DFT results

| Crystal | Symmetry | Method | Remark | E_form [eV per atom] | observed |
|---|---|---|---|---|---|
| WRu2Li intermetallic | Fm-3m, #225 | DFT (PBEsol) | - | -0.01 | - |
| Sc4Te3 (scandium telluride) | R-3m, #166 | HSE06 hybrid DFT | doubtful: it includes the strain energy of another functional's geometry | -1.02 | - |
| Ca1 Cl1 O1 | C2/m, #12 | MACE-MPA-0+D3(BJ) (machine-learned potential) | - | -2.47 | - |
| Cd4Cu intermetallic | I4/mmm, #139 | HSE06 hybrid DFT | - | 0.01 | - |
| La5YAu4Ag2 intermetallic | I4mm, #107 | DFT-LDA | doubtful: it includes the strain energy of another functional's geometry | -0.56 | - |
| Ba2NiCd | R3m | r2SCAN meta-GGA | - | -0.08 | - |
| Mg3RhCu2 intermetallic | P4/mmm, #123 | r2SCAN meta-GGA | - | -0.22 | - |
| ZrRuAu2 intermetallic | P4/mmm, #123 | r2SCAN+SOC | - | -0.46 | - |
| Zr4TiV3As4 (zirconium titanium vanadium arsenide) | C2/m, #12 | PET-MAD-S 1.6 (machine-learned potential) | - | -1.01 | - |
| Mg3Cd3Zn4Sn2 | I4/mmm | DFT (PBEsol) | - | -0.02 | - |
| MgPbSn4SeS5 | Pm | DFT (PBEsol) | - | -0.61 | - |
| As1 Ca2 Li1 Na1 P1 | Pm, #6 | r2SCAN meta-GGA | - | -1.07 | - |
| Cd4 S1 Se3 | R-3m, #166 | HSE06 hybrid DFT | - | -0.62 | - |
| Heusler MnRu2Sb | - | r2SCAN+rVV10 | - | -0.27 | - |
| C2 Ge1 Si5 | Pmm2, #25 | r2SCAN meta-GGA | - | 0.21 | - |
| AlAgCu4 intermetallic | F-43m, #216 | DFT (PBEsol) | - | -0.02 | - |
| Ge1 Si3 V4 | R3, #146 | DFT (PBEsol) | - | -0.47 | - |
| Pb4 Se3 Te1 | Cmmm, #65 | LAK | - | -0.65 | - |
| Ba4 Cl1 H1 N2 | R-3m, #166 | PET-MAD-S 1.6 (machine-learned potential) | - | -1.17 | - |
| Hf2In intermetallic | P63/mmc, #194 | DFT (PBEsol) | - | -0.15 | - |
| HfPd | P4/nmm | DFT (PBEsol) | - | -0.64 | HfPd (Cmcm): formation enthalpy = -134.8 kJ/mol (high-temperature mixing calorimetry at 1400 K) |
| Ir3Ga | Cmmm | HSE06 hybrid DFT | - | -0.26 | - |
| Rh2MgIn intermetallic | P4/mmm, #123 | SCAN+rVV10 | - | -0.57 | - |
| Rh2Zn4GeSi | P-6m2 | r2SCAN meta-GGA | - | -0.37 | - |